Compound; Symmetry; System; experiment; Method; Calculated band gap [eV]
SnB2O3F2; #157; 2D sheet, 5 layers thick; bulk SnB2O3F2 (P31m): band gap 5.1 eV (powder, UV-vis reflectance); rVV10; 0.00
DyAl3 intermetallic; #221; (111) face, 7.3 Å thin film; -; DFT-PBEsol; 0.00
CaAg2S2 (calcium silver sulfide); #164; -; -; WC; 0.67
Bi2OS2; #12; -; Bi2OS2 (P4/nmm): optical gap 0.99 eV (from a Tauc plot that assumes a direct transition, at an unstated temperature, by diffuse reflectance, on a powder); HISS+SOC; 1.84
Pd2CoNi3Sn8 intermetallic; #1; -; -; N12; 0.00
AlAsO4; #4; -; -; HISS; 7.41
SrAuBi2 intermetallic; -; film, in (100) orientation,, approximately 7 Å thick, indexed in the unit cell of the ordered structure; -; DFT-HSE06; 0.00
Ga2BiSbO8; #65; -; -; r2SCAN+D3(BJ); 0.52
Ca4LaSe5 (calcium lanthanum selenide); -; film, in (001) orientation,, ~15 Å thick ({100} of the parent cubic lattice), outermost Ca replaced by Mg; -; HSEsol+SOC; 0.00
Rh4CoGa5 intermetallic; #123; (110) face, 4.2 Å thin film; -; PBEsol+DMFT; 0.00
Ga2AlBAs4(010) surface; #8; 5.7 Å thin film; -; DFT-HSE06; 0.56
Ag5Al; -; (10-10) film, about 9 Å thick ({11-20} on the underlying hexagonal axes), with Au for the outermost Ag; -; DFT-HSE06; 0.00
Co2AlGe2 (cobalt aluminum germanide); -; film, in (0001) orientation,, approximately 9 Å thick, indexed in the unit cell of the ordered structure; -; DFT-HSE06; 0.00
AgCu9; P4/m; -; -; DFT-HSE06; 0.00
Pd2Te2SeS; #156; -; -; r2SCAN+D3(BJ); 0.00
Ag8Sn3; C2/m; (100) surface, 9.1 Å film; -; HISS; 0.00
Ti4SnC2Se(11-20) surface; #187; 4.8 Å thin film; -; DFT-PBEsol; 0.00
TiTa2Si2 (titanium tantalum silicide); #127; (100) face, 9.9 Å thin film; -; DFT-HSE06; 0.00
2H delafossite YCuO2(11-20) surface; -; 8.8 Å thin film; bulk YCuO2 (phase not stated): optical gap 3.5 eV; vdW-DF3-opt1; 1.84
MgLa2Zn; P4/mmm; (110) surface, 5.3 Å film; -; r2SCAN+SOC; 0.00
Mg2Ir3Zn3; Amm2; (010) surface, 11.8 Å film; -; SCAN+rVV10; 0.00
CoNiSi (cobalt nickel silicide); #62; -; -; DFT-HSE06; 0.00
Bi3SbS2Se2Te2; #8; -; -; HSE06+D3(BJ); 0.44
MnPt2Ni9 intermetallic; #164; -; -; PBEsol+DMFT; 0.00
WC-type VC; -; -; VC (NaCl type, Fm-3m): band gap 0 eV (a metal, no gap); DFT-HSE06; 0.00
SrAgAl2Si (strontium silver aluminum silicide); #44; (100) face, 8.4 Å thin film; -; HISS+SOC; 0.00
SnGeTe3; P-31m; -; -; HISS; 0.00
In2GaAlSe6 (indium gallium aluminum selenide); #15; -; -; TASK; 1.71
ZrO2 (zirconium oxide); -; film, in (110) orientation,, ~7 Å thick, outermost O replaced by Se; -; HSE12s; 0.24
AuZnGe (gold zinc germanide); #216; (110) face, 8.6 Å thin film; -; DFT-HSE06; 0.00
HgGaTeI; P3m1; sheet, 2 layers; -; HSE06+D3; 1.68
NbW intermetallic; -; film, in (010) orientation,, ~11 Å thick ({100} of the parent cubic lattice), outermost W replaced by Ta; -; DFT-HSE06; 0.00